Calculated properties

Within HSE06 hybrid DFT, the (10-10) surface of trigonal WCo4Al intermetallic in P-3m1 (film 8.0 angstroms in thickness) is found to have a calculated band gap of 0.00 eV.
Within CAM-B3LYP, Ruddlesden-Popper distrontium titanate is found to have a calculated band gap of 6.66 eV. Experiment gives Sr2TiO4 (I4/mmm) a band gap of 3.52 eV (powder, 295 K, diffuse reflectance).
Within HISS, the (11-20) surface of hexagonal YHfPt4Ga2 intermetallic in P-6m2 (film 10.7 angstroms in thickness) is found to have a calculated band gap of 0.00 eV.
cubic cobalt monoaluminide in P213 was studied in HSEsol, where its calculated band gap equals 0.46 eV. Experiment gives CoAl (Pm-3m) a band gap of 0 eV (metallic, no gap).
Within HISS, tetragonal MgSc5Ir4 intermetallic in P4/mmm is found to have a calculated band gap of 0.00 eV.
Within HSE06 hybrid DFT, La4Cd2Zn2Sb3PO4 in Fmm2 is found to have a calculated band gap of 1.13 eV.
Within r2SCAN meta-GGA, the (100) surface of tetragonal U2W intermetallic in I4/mmm (film 5.1 angstroms in thickness) is found to have a calculated band gap of 0.00 eV.
cubic tricopper germanide in Pm-3m was studied in r2SCAN meta-GGA, where its calculated band gap equals 0.00 eV.